Cr4NiGaC2 (P-6m2) ([11-20] axis strained uniaxially by +0.75%) was studied in PET-OMat-S (machine-learned potential), where its strain energy per atom equals 0.514 meV/atom and its σ (uniaxial, tension positive) equals 2.035 GPa.
Within OFR2, Sc3InO (Pm-3m) (+1.5% uniaxial strain along [111], other dimensions held) is found to have a theoretical bandgap of 0.00 eV.
TlKIn2O2 (Cm) (6 GPa) was studied in r2SCAN, where its d_max from Tl to its first coordination shell equals 3.633 angstrom and its volume change equals -14.90 %.
C14H4S12 (P21) ([100] axis strained uniaxially by -1.6%) was studied in r2SCAN+D4, where its V/N equals 15.8 Å3/atom. Experiment gives unstrained C14H4S12 (P21) a volume of 16.21 Å³/atom (210 K, diffraction).
Pt2Mg3 (P-3m1) was studied in LDA, where its average DOS within approximately ±0.2 eV of the Fermi level equals 0.381 states/eV per atom.
Au2Pb (Fm-3m) was studied in r2SCAN, where its V/N equals 24.8 Å3/atom. In experiments on Au2Pb (Fd-3m), the volume is 20.75 Å³/atom (diffraction).
Within HSE12s, Ni6AgAl2 (Fmmm) is found to have a theoretical bandgap of 0.00 eV.
Within PBEsol+DMFT, LaMnGe (P4/nmm) ([001] axis strained uniaxially by +2%) is found to have a theoretical bandgap of 0.00 eV.
Within PET-OMat-S (machine-learned potential), PtTeSe (Pmn21) is found to have a heat of formation of -0.23 eV per atom.
Within EV93, C4H9N7 (P21/m) (2 GPa) is found to have a theoretical minimum vertical band gap of 5.090 eV.
Hg2Zn3S5 (R3m) was studied in PBEsol, where its hole effective mass (harmonic mean over directions) equals 0.250 m_0.
NbWCoAl6 (P2) was studied in r2SCAN, where its V/N equals 14.9 Å3/atom.